Benchmark for LiMnVF6 (P321)

### Density
| source | value | notes |
|---|---|---|
| r2SCAN+U | 3.7 g/cm³ | calculated |
| expt. | 3.705 g/cm³ | trigonal, LiMnGaF6 type, X-ray density |

### Lattice constant a
| source | value | notes |
|---|---|---|
| PBE+U | 8.861 Å | calculated |
| expt. | 8.711 Å | 293 K, diffraction |
| expt. | 8.7 Å | trigonal, LiMnGaF6 type |

### Volume
| source | value | notes |
|---|---|---|
| r2SCAN+U | 11.3 Å³/atom | calculated |
| PBE+U | 11.91 Å³/atom | calculated |
| expt. | 11.32 Å³/atom | 293 K, diffraction |

### Lattice constant c
| source | value | notes |
|---|---|---|
| PBE+U | 4.727 Å | calculated |
| expt. | 4.653 Å | 293 K, diffraction |
| expt. | 4.651 Å | trigonal, LiMnGaF6 type |